Calculated properties

According to PET-OMAD-S (machine-learned potential), As₂B₃Sb (I4̄m2, No. 119) (+1% isotropic strain within the (001) plane) has an atomic volume of 15.2 Å^3/atom.
At the DFT (r2SCAN) level, K2LiIrCl6 (I4/m) shows an atomic volume of 23.4 Å^3/atom.
According to HISS, Rb2GaF5 (P4/mmm) has an atomic volume of 19.0 Å^3/atom.
At the DFT (PBEsol) level, CsMgBeF5 (P1) shows an atomic volume of 18.3 Å^3/atom.
Measurements on ZnTe (F-43m) at ambient pressure find a volume of 28.22 Å³/atom (diffraction). According to DFT (r2SCAN), cubic zinc telluride (at 4 GPa) has an atomic volume of 26.7 Å^3/atom.
According to DFT (r2SCAN), the Pt-Cu-Al compound PtCuAl₂ (Fm3̄m, No. 225) has an atomic volume of 13.7 Å^3/atom.
According to vdW-DF, K3BAsP (Cc) has an atomic volume of 31.4 Å^3/atom.
At the DFT (r2SCAN) level, ordered In₀.₈Al₀.₂Sb₀.₄P₀.₆ (Cm, No. 8) shows an atomic volume of 28.0 Å^3/atom.
At the OFR2 level, the calcium iridium phosphide CaIrP (P6̄m2, No. 187) shows an atomic volume of 19.4 Å^3/atom.
At the hybrid DFT (HSE06) level, the Pd-Sn compound Pd₅Sn (R32, No. 155) shows an atomic volume of 15.6 Å^3/atom.
At the r2SCAN+D3(BJ) level, the strontium gallium nitride SrGaN (P4/nmm, No. 129) (-1% [100] uniaxial strain) shows an atomic volume of 18.3 Å^3/atom.
According to HSE06+D3, the hafnium titanium sulfide Hf₂TiS₆ (P3̄m1, No. 164) (+2% isotropic strain within the (0001) plane) has an atomic volume of 22.4 Å^3/atom.
In the lab, AgTlI2 (I4/mcm) at ambient pressure shows a volume of 33.30 Å³/atom (diffraction). According to DFT (r2SCAN), the silver thallium iodide AgTlI₂ (I4/mcm, No. 140) (at 1 GPa) has an atomic volume of 33.0 Å^3/atom.
According to PBEsol+D3(BJ), copper cyanide (P6mm, No. 183) has an atomic volume of 13.5 Å^3/atom.
At the hybrid DFT (HSE06) level, the copper gallium germanide CuGaGe (F4̄3m, No. 216) shows an atomic volume of 16.6 Å^3/atom.
According to MACE-MPA-0 (machine-learned potential), the cadmium gallium bismuth telluride CdGa₄Bi₄Te (R3m, No. 160) has an atomic volume of 33.2 Å^3/atom.